Calculated properties

According to PBEsol, Ba2F3Cl (No. 160) (at the lattice parameters of Sr2F3Cl) has a static k value of 6. According to PBE, CaSO4 (F-43m) (+2% uniaxial strain along [111], other dimensions held) has a static k value of 3. Measurements on unstrained CaSO4 (anhydrite, Cmcm) find a static permittivity of 6.5 (at 1 MHz). According to PBE, InF3 (No. 167) has a static k value of 6. At the PBE level, NiAs-type BaO (P63/mmc) (remark: doubtful) shows a static k value of 31. In experiments on BaO (Fm-3m), the static permittivity is 34 (dielectric measurement up to radio frequencies). At the r²SCAN level, β-Si3N4 ((0001) in-plane biaxial strain of -1.6%) shows a static k value of 8. Measurements on unstrained Si3N4 (β, P63/m) find a static permittivity of 7.9 (ceramic, 298 K). According to PBE, LiNbO3-type MgSiO3 (+3% uniaxial deformation along [0001], cell otherwise fixed) has a static k value of 15. Experimentally, unstrained MgSiO3 (phase not stated) has a static permittivity of 6 (ceramic, at 1 MHz). At the PBEsol level, 4H-SiC (under an applied pressure of 12 GPa) shows a static k value of 10. When SiC (4H, P63mc) at ambient pressure is measured, the static permittivity is 10.2. At the PBE level, AlN (+2% biaxial strain in (0001), no Poisson relaxation) shows a static k value of 9. As measured, unstrained AlN (wurtzite, P63mc) has a static permittivity of 8.5 (300 K). According to PBEsol, double perovskite Ba2MgWO6 (Fm-3m) (+1.6% biaxial strain in the (001) plane, other dimensions held) has a static k value of 25. As measured, unstrained Ba2MgWO6 (perovskite, Fm-3m) has a static permittivity of 20 (ceramic, microwave frequency). According to PBEsol, wurtzite BeTe (No. 186) has a static k value of 8. At the PBEsol level, Sc3InAl2N6 (No. 8) (+1.5% biaxial strain in (001), no Poisson relaxation) (remark: doubtful) shows a static k value of 44. At the PBE level, ZrO2 (No. 137) ((001) in-plane biaxial strain of -1.5%) shows a static k value of 54. As measured, unstrained ZrO2 (tetragonal, P42/nmc) has a static permittivity of 26 (ceramic, 298 K, at 100 kHz). According to PBEsol, SrLaGaO4 (No. 107) ((100) in-plane biaxial strain of -1%) has a static k value of 30. As measured, unstrained SrLaGaO4 (tetragonal) has a static permittivity of 22 (microwave frequencies). At the PBEsol level, KI (No. 221) shows a static k value of 9. When KI (phase not stated) is measured, the static permittivity is 5.1 (temperature doubtful, printed as about 20 K). According to PBE, GaAl2BN4 (No. 156) has a static k value of 12. According to PBE, α-quartz SiO2 ((0001) in-plane biaxial strain of +0.8%) has a static k value of 5. When unstrained SiO2 (quartz, P3121) is measured, the static permittivity is 4.5 (at 1.8 GHz).